We ran r²SCAN on calcium metal in No. 229 and found that its N(E) within ~0.2 eV of EF is 1.446 states/eV per atom and its avg. Fermi velocity vF is 4.233 10⁵ m/s.
When Ge2SnN4 in No. 160 is calculated with PBE0, the computed Eg^dir is 2.654 eV.
When Mo2TiS5Se in No. 156 is calculated with PBE+D3(BJ), the atomic volume is 17.7 A^3/atom.
When Ta2VO6 in No. 65 is calculated with PET-OMat-S (machine-learned potential), the lowest zone-centre optic mode frequency (negative when imaginary) is 38.12 cm-1.
When YScV2O6 in No. 164 ((0001)-layered antiferromagnetic order) is calculated with PBE, the N(E) within ~0.2 eV of EF is 0.301 states/eV per atom, the maximum atom-resolved spin moment is 1.478 μB and the energy relative to the solution obtained from ferromagnetic initial spins is -1.78 meV per V atom.
We ran PBE on ScTaO4 in Cmc21 (+2.4% uniaxial strain along [100]) and found that its atomic volume is 13.2 A^3/atom.
We ran PET-MAD-S 1.6+D3(BJ) (machine-learned potential) on BaBiS2F in No. 129 and found that its lowest zone-centre optic mode frequency (negative when imaginary) is -98.52 cm-1.
When ordered Sn0.5Si0.5O2 in No. 3 (-2.4% equibiaxial strain in (100)) is calculated with vdW-DF-cx (remark: doubtful), the directionally averaged hole effective mass (harmonic mean) is 5.834 mₑ.
When ordered CdS0.5Se0.5 in No. 115 is calculated with revPBE, the atomic volume is 29.1 A^3/atom.
We ran MACE-MPA-0+D3(BJ) (machine-learned potential) on Ga2Al2GeO8 in No. 12 (+1% uniaxial deformation along [001]) and found that its atomic volume is 10.4 A^3/atom.
We ran rigid-ion Morse (force field) on petedunnite (CaZnSi2O6) and found that its atomic volume is 11.1 A^3/atom. Measurements on CaZnSi2O6 (C2/c) find a volume of 11.10 Å³/atom (298 K, diffraction).
When HfO2 in P42/nmc (-3.6% biaxial strain in the (001) plane, other dimensions held) is calculated with HSE06@PBE, the computed Eg^dir is 6.469 eV. When unstrained HfO2 (monoclinic, P21/c) is measured, the smallest direct gap is 5.61 eV (powder, 300 K, diffuse reflectance).